{"compound": "NaCuTe", "space_group": "P4/nmm", "method": "PET-OMat-S (machine-learned potential)", "average volume per atom [Å³ per atom]": 23, "experiment": "volume 22.73 Å³/atom (diffraction)"}
{"compound": "Mo9PtNiCu", "space_group": "P4mm", "system": "+2.4% biaxial strain in the (001) plane", "method": "PBEsol", "theoretical E_gap [eV]": 0.0}
{"compound": "ferroelectric LN", "space_group": "R3c", "method": "AM05", "m_h* (harmonic average over directions) [m₀]": 1.801}
{"compound": "ordered Hf0.5Zr0.5O2", "space_group": "Pc", "method": "PBE", "electron effective mass [m₀]": 2.01}
{"compound": "MgAl2ZrO6", "space_group": "P4/mmm", "method": "mBJ", "theoretical lowest direct bandgap [eV]": 3.476}
{"compound": "Cu2HfVO4", "space_group": "P4/mmm", "system": "in the Li2HfVO4 lattice", "method": "LAK", "theoretical E_gap [eV]": 0.0}
{"compound": "Ag2HgSiO4", "space_group": "Pc", "system": "-0.8% [010] uniaxial strain", "method": "PBEsol", "a [angstrom]": 5.417, "b [angstrom]": 6.131, "lattice constant c [angstrom]": 8.586, "ρ_calc [g/cm3]": 7.538, "average nearest-neighbor distance ⟨d_NN⟩ [angstrom]": 1.882, "d_min(Hg–first shell) [angstrom]": 2.248}
{"compound": "TiTaS4", "space_group": "P-6m2", "method": "PBE+D3(BJ)", "mean density of states in a window of roughly ±0.2 eV centred on E_F [states/eV per atom]": 0.504}
{"compound": "monoclinic indium germanate", "system": "5 GPa", "method": "HSE06@PBE", "theoretical E_gap [eV]": 3.7, "experiment": "In2Ge2O7 (C2/m) at ambient pressure: band gap 4.43 eV"}
{"compound": "BAlP2", "space_group": "P-4m2", "method": "PBE", "theoretical lowest direct bandgap [eV]": 0.749}
{"compound": "Ge2In2STe4", "space_group": "Cm", "method": "PET-OMAD-S (machine-learned potential)", "frequency of the lowest Γ-point optical mode (negative values denote imaginary frequencies) [cm-1]": -131.1}
{"compound": "MgGeNSb", "space_group": "P3m1", "method": "r2SCAN", "average volume per atom [Å³ per atom]": 21}
{"compound": "ordered Sb2Se2.5S0.5", "system": "two-dimensional structure, in-plane uniaxial ε = +0.8%, ⊥ shortest lattice translation", "method": "r2SCAN", "electron affinity (EA) [eV]": 4.6}
{"compound": "HfZrSi3Ge", "space_group": "Cm", "method": "revTPSS", "theoretical E_gap [eV]": 0.0}
{"compound": "WSeS", "system": "sheet", "method": "HSE06", "remark": "doubtful", "electron affinity (EA) [eV]": 3.5}
{"compound": "MnSSe", "system": "two-dimensional structure", "method": "PBEsol", "remark": "doubtful", "E_vac − E_F [eV]": 5.1}